Within PBEsol, K2AuCuS2 [C2/m] is found to have a V/N of 29 Å^3/atom.

SrMg4 [Fmmm] was studied in HSE06, where its calculated VBM–CBM gap equals 0.0 eV.

chalcopyrite ZnGeP2 [I-42d] (+3.6% biaxial strain in the (001) plane) was studied in PBEsol, where its V/N equals 20 Å^3/atom. Experimentally, unstrained ZnGeP2 (I-42d) has a volume of 20.05 Å³/atom (diffraction).

TiCr3N4 [Pm-3m] was studied in BEEF-vdW (remark: not the ground state), where its V/N equals 9 Å^3/atom.

RbTaF3 [Pm-3m] (-2.25% biaxial strain in the (001) plane, other dimensions held) was studied in r2SCAN+SOC, where its calculated VBM–CBM gap equals 0.0 eV.

Zn5Se3STe [Cm] (+2% biaxial strain in the (001) plane) was studied in HSE06, where its calculated VBM–CBM gap equals 2.0 eV.

Ba2PdGe [R3m] was studied in PBEsol, where its compression modulus equals 16 GPa.

Within LDA, SbSeCl [P2_1/m] is found to have an E_form of -0.6 eV per atom.